DFT results

| crystal | symmetry | system | theory | remark | result | observed |
|---|---|---|---|---|---|---|
| SiPdGe | P4/nmm, no. 129 | - | vdW-DF-cx | - | density of states N(E) averaged over approximately E_F ± 0.2 eV 0.564 states/eV per atom | - |
| ZrTaC2 | P4/mmm, no. 123 | - | RPBE | - | density of states N(E) averaged over approximately E_F ± 0.2 eV 0.281 states/eV per atom; ⟨v_F⟩ 7.589 10⁵ m/s | - |
| ilmenite CdTiO3 | - | biaxially strained by +2% in the (0001) plane | hybrid DFT (HSE06) | - | theoretical band gap 4.65 eV | CdTiO3 (R-3): band gap 4.03 eV (film, 174.85 nm, UV-Vis transmission) |
| HfMoCN | P3m1, no. 156 | biaxially strained by -1.2% in the (0001) plane | DFT-PBEsol | - | mean atomic volume 11.0 Å³ per atom | - |
| Sn2CGe | R3m, no. 160 | - | PET-OMat-S (machine-learned potential) | - | lowest optical phonon frequency at Γ (imaginary shown as negative) 62.09 cm⁻¹ | - |
| BaSrTi2O6 | Amm2, no. 38 | +3% [010] uniaxial strain | DFT-PBE | - | longest Ba–X distance (X = first-shell neighbor) 2.929 Å; mean transverse normal strain -1.226 % | - |
| Hf3ZrO8 | C2/m, no. 12 | (001) in-plane biaxial strain of -3%, no out-of-plane cell relaxation | DFT-PBE | - | theoretical direct band gap 4.245 eV | - |
| TiSi3O8 | Cmmm, no. 65 | biaxially strained by -0.8% in the (100) plane | DFT (LDA) | - | theoretical direct band gap 1.671 eV | - |
| BiAsN2F2 | C2/c, no. 15 | - | PBE0@PBE | doubtful: the k-points may have missed a band edge, or a crossing of bands | theoretical band gap 3.85 eV | - |
| LuGa2AlS6 | R3, no. 146 | - | SevenNet-l3i5+D3(BJ) (machine-learned potential) | - | mean atomic volume 19.0 Å³ per atom | - |
| PbZnSeTe | R3m | - | MACE-MPA-0+D3(BJ) (machine-learned potential) | - | mean atomic volume 32.4 Å³ per atom | - |
| AgCu5I6 | Pm, no. 6 | - | PBE+D3(BJ) | - | theoretical direct band gap 1.025 eV | - |
| YFeO3 | R3c, no. 161 | - | DFT-PBE | - | maximum local spin moment 3.693 Bohr magnetons | - |
| HfNiGe | F-43m, no. 216 | (001) in-plane biaxial strain of +2%, no out-of-plane cell relaxation | DFT-PBEsol | - | lowest optical phonon frequency at Γ (imaginary shown as negative) 181.0 cm⁻¹ | - |
| CsF | Fm-3m, no. 225 | cell parameters taken from TlF | hybrid DFT (HSE06) | - | theoretical band gap 6.89 eV | unstrained CsF (rocksalt, Fm-3m): band gap 9.9 eV |
| Ba4Fe2CuBi8 | I-42m, no. 121 | - | DFT-PBE | - | mean atomic volume 33.6 Å³ per atom | - |
| Hf3Ti2N5 | R-3m, no. 166 | -1% [0001] uniaxial strain | DFT-PBEsol | - | mean atomic volume 10.5 Å³ per atom | - |
| Fe2CuNi | P3m1, no. 156 | - | DFT-PBE | - | intraband plasma frequency ω_p (E ∥ c) 4.787 eV; ρ_0λ averaged over transport directions 8.566 10⁻¹⁶ Ω m²; ρλ perpendicular to the c-axis 7.147 10⁻¹⁶ Ω m²; out-of-plane (c-axis) ρλ product 14.21 10⁻¹⁶ Ω m² | - |
| AlBiFe2O6 | R3 | - | SCAN | - | effective mass of electrons 1.72 m_0 | - |
| RbKSn2O3 | R-3m, no. 166 | - | GW (G0W0 from PBE) | - | theoretical direct band gap 1.629 eV | - |
| AsGaSe2Te | R3m, no. 160 | - | PBE+D3(BJ) | - | ΔH_f -0.17 eV per atom | - |
| NbMoS2Se2 | P-6m2, no. 187 | - | GFN1-xTB (tight binding) | - | density of states N(E) averaged over approximately E_F ± 0.2 eV 0.855 states/eV per atom | - |
| TaNbSb2 | Cm, no. 8 | - | PET-OMat-S (machine-learned potential) | without LO-TO splitting | highest-frequency Γ mode without LO–TO splitting 232 cm⁻¹ | - |
| Mg3PbS4 | Pm-3m, no. 221 | cell parameters taken from Mg3CdS4 | DFT-PBE | - | lowest optical phonon frequency at Γ (imaginary shown as negative) 67.71 cm⁻¹ | - |
| ZnCdSe2 | R3m | - | DFT (LDA) | - | mean atomic volume 25.0 Å³ per atom | - |
| YSc2InN4 | Pmm2 | -1% biaxial strain in the (001) plane | WC | - | effective mass of electrons 0.24 m_0 | - |
| Zn2SeTe | R3m, no. 160 | biaxially strained by -3% in the (0001) plane | HSE06@PBE | - | theoretical band gap 1.22 eV | unstrained ZnSe0.5Te0.5 (alloy, F-43m): band gap 2.3 eV |
| TiAs | Fm-3m, no. 225 | biaxially strained by -3% in the (001) plane | WC | - | density of states N(E) averaged over approximately E_F ± 0.2 eV 0.695 states/eV per atom; ⟨v_F⟩ 4.752 10⁵ m/s; E_strain 36.48 meV/atom; average in-plane stress (σ_xx + σ_yy)/2 (tensile > 0) -12.24 GPa | - |
| C15 CeMg2 | Fd-3m, no. 227 | - | MACE-MPA-0 (machine-learned potential) | - | ΔH_f 0.02 eV per atom | - |
| CoRuSi2 | P4mm, no. 99 | - | DFT (r2SCAN) | - | density of states N(E) averaged over approximately E_F ± 0.2 eV 0.535 states/eV per atom; ⟨v_F⟩ 3.089 10⁵ m/s | - |
| BiCl3 | - | sheet, +1.6% uniaxial strain in its plane, at right angles to a shortest lattice vector, other dimensions held | DFT (LDA) | - | ionisation energy 7.85 eV | - |
| BaCoSO | Cmcm | +0.75% uniaxial strain along [010] | DFT-PBEsol | - | magnetic moment per atom 0.71 μB/atom | - |